DFT results

PdAlTe4 [#12] / PBEsol / elastic Debye temperature θ_D: 194.6 K
FrCsAgScCl6 [#216] / PBEsol+SOC / lowest Γ-point phonon frequency excluding acoustic modes (imaginary reported as negative): 43.49 cm^-1
SrCaTe6 [P-4] / TASK / directionally averaged hole effective mass (harmonic mean): 0.758 m_e
Pb4STe3 [C2/m], +0.75% uniaxial strain along [010] / PBEsol / cell volume per atom: 31.4 Å³/atom
BaSrCl4 [#166] / vdW-DF3-opt1 / C44: 17.79 GPa / isotropic Poisson ratio (VRH): 0.340 / polycrystalline longitudinal elastic wave velocity v_l: 4.014 km/s / transverse sound velocity v_t of the polycrystalline aggregate: 1.975 km/s / elastic Debye temperature θ_D: 213.5 K
WNi4 [I4/m] / HSE06 / theoretical energy gap: 0.00 eV
TaGeAs [#107] / r2SCAN / cell volume per atom: 16.3 Å³/atom
CaHfAu2 [#123] / r2SCAN / ΔE_f: -0.63 eV atom⁻¹
TiSi2C3 [#156] / TASK (remark: doubtful) / CBM effective mass: 1.08 m_e
Mg4PtCu [#97] / r2SCAN (remark: without LO-TO splitting) / maximum zone-center phonon frequency (no LO-TO splitting): 278 cm^-1
stannite ZnAg2SnTe4 / PBEsol / ΔE_f: -0.15 eV atom⁻¹
hexagonal lithium peroxide [#194], under biaxial strain of -0.8% in the (0001) plane / PBEsol / cell volume per atom: 7.9 Å³/atom [measured: unstrained LiO (P63/mmc): volume = 8.37 Å³/atom (diffraction)]
γ-molybdenum monocarbide, under biaxial strain of +2% in the (10-10) plane / HSE06 / cell volume per atom: 10.4 Å³/atom
Zr2CuZn6 [P6/mmm] / PBEsol / electron-phonon resistivity at 300 K: 31.4 μΩ cm
Ca3SeC3 [Cmmm], +1.5% uniaxial strain along [010], other dimensions held / vdW-DF-C09 / total energy per atom referenced to zero strain: 2.443 meV atom⁻¹ / uniaxial normal stress (compression negative): 2.526 GPa
Ca2Mg4SSe5 [#2] / PET-OMat-S+D3(BJ) (machine-learned potential) / bulk modulus B: 62 GPa
HfTi2S6 [P-31m], -1.5% biaxial strain in the (0001) plane, other dimensions held / vdW-DF-cx (remark: without LO-TO splitting) / maximum zone-center phonon frequency (no LO-TO splitting): 362 cm^-1
Ba2MgAgAu4Zn4 [C2/m] / vdW-DF2 (remark: doubtful: it includes the strain energy of another functional's geometry) / ΔE_f: -0.51 eV atom⁻¹
RuIr2Cu [#123] / HSEsol / C13: 228.0 GPa / C33: 399.0 GPa / C44: 200.7 GPa / isotropic Poisson ratio (VRH): 0.258 / polycrystalline longitudinal elastic wave velocity v_l: 5.665 km/s / transverse sound velocity v_t of the polycrystalline aggregate: 3.235 km/s
BaPtSn2Si [I4mm] / HSE06 / C33: 135.0 GPa / C44: 49.94 GPa / highest phonon frequency at q = 0 for the cell used in the calculation: 322.9 cm^-1 / ΔE_mix vs. I4mm BaPtSn3 and I4mm BaPtSi3: 24.48 meV atom⁻¹ / isotropic Poisson ratio (VRH): 0.246 / polycrystalline longitudinal elastic wave velocity v_l: 4.112 km/s
Na4H4TeS3 [#8] / HSE06 / density: 2.400 g/cc / mean nearest-neighbour (NN) spacing: 1.885 Å / cell parameter a: 12.81 Å / b-axis lattice constant: 4.797 Å / length of lattice vector c: 8.556 Å / β (conventional cell): 122.6 °
Fe2CoGe [#123], under biaxial strain of -1% in the (100) plane / PBEsol / magnetization M: 1.27 μB/atom [measured: unstrained Fe2CoGe (F-43m): saturation moment per atom = 1.25 μB (polycrystal, 5 K, SQUID magnetometry at 5 T)]
AgMg2AlS4 [#121] / r2SCAN / density: 2.945 g/cc / mean nearest-neighbour (NN) spacing: 2.345 Å / cell parameter a: 5.718 Å / length of lattice vector c: 10.75 Å / average Mg-site bond length (4 nearest neighbors): 2.448 Å
Mo2SeTe3 [#6], [100] axis strained uniaxially by +1.5% / vdW-DF2 / theoretical energy gap: 0.00 eV